{"formula": "trigonal ZnAlPSe", "sg": "P3m1, No. 156", "xc": "HSE06", "calculated energy band gap [eV]": 2.70}
{"formula": "monoclinic Cu24As7PoS31Br", "sg": "Cm, No. 8", "xc": "r²SCANh", "calculated energy band gap [eV]": 0.74}
{"formula": "tetragonal SrCu2SiSe4", "sg": "I-42m, No. 121", "xc": "HSE06", "calculated energy band gap [eV]": 1.70}
{"formula": "SnS2", "sg": "R-3m", "xc": "HSE06+D3", "calculated energy band gap [eV]": 2.16, "expt.": "SnS2 (hexagonal, P-3m1): band gap = 2.3 eV"}
{"formula": "orthorhombic Ga3SbAs2", "sg": "Cmc21, No. 36", "xc": "HSE06", "calculated energy band gap [eV]": 0.52}
{"formula": "trigonal Mg5Zn2As2Te4", "sg": "P-3m1, No. 164", "xc": "HSE06", "calculated energy band gap [eV]": 1.29}
{"formula": "Ba2BiAlO6", "sg": "P-3m1", "xc": "HSE06", "calculated energy band gap [eV]": 2.22}
{"formula": "cubic platinum(II) sulfate", "sg": "Im-3m, No. 229", "xc": "HSE06", "calculated energy band gap [eV]": 2.41}
{"formula": "InNHCl", "sg": "P21/c", "xc": "HSE06+D3", "calculated energy band gap [eV]": 3.73}
{"formula": "orthorhombic InSn2Te2I", "sg": "Cmcm, No. 63", "xc": "HSE06", "calculated energy band gap [eV]": 0.15}
{"formula": "hexagonal dibismuth tritelluride", "sg": "P63mc, No. 186", "xc": "r²SCAN+D4", "calculated energy band gap [eV]": 0.83, "expt.": "Bi2Te3 (R-3m): band gap = 0.15 eV (300 K)"}
{"formula": "monoclinic Hf5Pt2Cu3In3Sn2", "sg": "C2, No. 5", "xc": "HSE06", "calculated energy band gap [eV]": 0.20}
{"formula": "monoclinic NaCa2ScSb2N6", "sg": "C2/m, No. 12", "xc": "HSE06", "calculated energy band gap [eV]": 2.98}
{"formula": "tetragonal Hf4Ti2Os4Au3", "sg": "I4/mmm, No. 139", "xc": "r2SCAN", "calculated energy band gap [eV]": 0.00}
{"formula": "orthorhombic GdFeSc30Te16Se32", "sg": "Fmm2, No. 42", "xc": "HSE06", "calculated energy band gap [eV]": 1.25}
{"formula": "NiPtSn2", "sg": "P-3m1", "xc": "r2SCAN", "calculated energy band gap [eV]": 0.00}
{"formula": "monoclinic Sr2ZnTeO6", "sg": "P21/c, No. 14", "xc": "HSE06", "calculated energy band gap [eV]": 3.50, "expt.": "Sr2ZnTeO6 (C2/m): band gap = 4.14 eV (powder, 298 K, diffuse reflectance)"}
{"formula": "Al3SbP2", "sg": "Cmc21", "xc": "HSE06", "calculated energy band gap [eV]": 2.17}
{"formula": "trigonal Rb4InHf2ZrSbO12", "sg": "P3m1, No. 156", "xc": "G0W0 with spin-orbit coupling", "calculated energy band gap [eV]": 5.36}
{"formula": "NaDyCu6O8", "sg": "Pm-3", "xc": "r²SCANh", "remark": "4f levels left out", "calculated energy band gap [eV]": 1.65}
{"formula": "monoclinic SiB4CP4", "sg": "Cm, No. 8", "xc": "r²SCAN+rVV10", "calculated energy band gap [eV]": 0.98}
{"formula": "Al16Ti7OsO40", "sg": "Pmm2", "xc": "HSE06", "calculated energy band gap [eV]": 2.04}
{"formula": "hexagonal Sc2Re3Si", "sg": "P63/mmc, No. 194", "xc": "r2SCAN", "calculated energy band gap [eV]": 0.00}
{"formula": "trigonal germanium(IV) oxide", "sg": "P-3m1, No. 164", "xc": "r²SCAN+rVV10", "calculated energy band gap [eV]": 3.97, "expt.": "GeO2 (rutile, P42/mnm): band gap = 4.68 eV"}
{"formula": "monoclinic NaNbN2", "sg": "P2/c, No. 13", "xc": "HSE06", "calculated energy band gap [eV]": 2.24}
{"formula": "Hg5CdZn2S8", "sg": "P-42m", "xc": "HSE06", "calculated energy band gap [eV]": 1.16}
{"formula": "orthorhombic CaYZn4", "sg": "Imm2, No. 44", "xc": "r2SCAN", "calculated energy band gap [eV]": 0.00}
{"formula": "orthorhombic ErAgSe2", "sg": "P212121, No. 19", "xc": "HSE06", "remark": "4f levels left out", "calculated energy band gap [eV]": 2.03}
{"formula": "tetragonal Cd10P2O4S9F4", "sg": "P-4, No. 81", "xc": "HSE06", "calculated energy band gap [eV]": 2.28}
{"formula": "BaPdO2", "sg": "Pnma", "xc": "HSE06", "calculated energy band gap [eV]": 3.32}
{"formula": "cubic Pd12Cu3Sb4", "sg": "I-43d, No. 220", "xc": "r2SCAN", "calculated energy band gap [eV]": 0.00}
{"formula": "trigonal V2Re", "sg": "P-3m1, No. 164", "xc": "r2SCAN", "calculated energy band gap [eV]": 0.00}